crystal, space group, case, method, remark, result, experimental value
Ni9GaB8, Cmcm, "(011) surface, no spin", DFT-r2SCAN, -, surface energy σ 2.15 J m⁻², -
Hf₅O₂N₅, "C2/m, no. 12", -, DFT-r2SCAN, -, crystallographic density D_x 11.86 g/cm^3; E_hull (compound itself excluded from the hull) 60 meV atom⁻¹; cohesive energy 7.44 eV/atom; electronic density of states at the Fermi level N(E_F) 0.08 per eV per atom, -
In3GaO6, R-3, neutral O vacancy, DFT-r2SCAN, -, total magnetic moment difference (cell with one vacancy minus perfect cell) 0.00 μB, -
Mn₃GaN, "Pm3̄m, no. 221", (100) slab, DFT-r2SCAN, "on the MnGa side of (100), N next to Mn, H to Ga and Mn", activation barrier E_a for NH₃(ads) dissociation calculated with the r2SCAN functional 1.55 eV; NH₃ dissociation barrier starting from the gas-phase molecule at the r2SCAN level 0.58 eV; TS energy for NH₃ bond scission calculated with the r2SCAN meta-GGA 0.582 eV, -
IrAsSe, "P2₁3, no. 198", -, DFT-r2SCAN, -, ΔH_f -0.61 eV/atom, -
KCu2TaSe4, Ama2, -, DFT-r2SCAN, -, net spin moment 0.00 μB per atom, -
SrIrAl₄Si₂, "P4/mmm, no. 123", -, DFT-r2SCAN, -, crystallographic density D_x 4.98 g/cm^3; E_hull (compound itself excluded from the hull) -47 meV atom⁻¹; cohesive energy 4.69 eV/atom; electronic density of states at the Fermi level N(E_F) 0.22 per eV per atom, -
Bi₂₄RuTe₂₃Se₂₄, "Cm, no. 8", (001) slab, r²SCAN+rVV10, perhaps lowered by a distortion, surface energy σ 0.38 J m⁻², -
Fe3SnSi, R-3m, (0001) surface, DFT-r2SCAN, -, surface energy σ 1.04 J m⁻², -
V₂WO₆, "P4₂/mnm, no. 136", (110) slab, RPBE, -, ΔE_H (RPBE) -0.16 eV, -
ordered Mg₀.₇₅Zn₀.₂₅Se, "P4̄3m, no. 215", -, r²SCAN+rVV10, -, crystallographic density D_x 3.75 g/cm^3; E_hull (compound itself excluded from the hull) 31 meV atom⁻¹; cohesive energy 3.52 eV/atom, -
beta-Hf, -, -, DFT-r2SCAN, -, ΔH_f 0.21 eV/atom, -
FeCo₄Ni₄, "I4/mmm, no. 139", -, DFT-r2SCAN, -, shear modulus 83 GPa; modulus of elasticity in tension 221 GPa, -
Rh₂Sn, "Pnma, no. 62", -, DFT-PBEsol, -, bulk elastic modulus 207 GPa, -
Ga12Si36C36PN11, Cm, -, DFT-HSE06, -, bandgap calculated with spin–orbit coupling (SOC) 3.44 eV, -
ZrVO₄, "P2/c, no. 13", -, r²SCAN+U+rVV10, -, crystallographic density D_x 5.52 g/cm^3; E_hull (compound itself excluded from the hull) 0 meV atom⁻¹, -
K₃Si(NO₃)F₆, "P6₃/mmc, no. 194", -, DD-r²SCANH, -, calculated band-gap energy 9.28 eV, -
Ca₃MoO₆, "R3̄, no. 148", -, DFT-HSE06, -, net spin moment 0.00 μB per atom, -
BaAu3Ge, I4mm, (112) surface, DFT-r2SCAN, -, r2SCAN molecular adsorption energy of H₂O -0.73 eV, -
ordered ZnSn₀.₅Si₀.₅P₂, "I4̄, no. 82", -, DFT-r2SCAN, -, volume per atom 20.7 A^3/atom, -
Tm₄N₃Se, "R3̄m, no. 166", (011̄5) slab, DFT-r2SCAN, -, work function Φ 3.33 eV, -
ScGeO, "P4/nmm, no. 129", (001) slab, DFT-r2SCAN, -, work function Φ 4.97 eV, -
Cd2ZnTe3, Cc, As on Te's site, "the study of a defect (r²SCAN+rVV10, against HSE06's band edges)", -, "ΔH_f of the defect at E_F = E_VBM + E_g/2 in its most favorable growth limit 0.24 eV; ΔH_f of the defect at E_F = E_VBM + E_g/2 on its energetically preferred site, in its most favorable growth limit 0.24 eV", -
tetragonal YC₂, "I4/mmm, no. 139", -, DFT-r2SCAN, -, volume per atom 13.9 A^3/atom, volume = 13.95 Å³/atom (diffraction)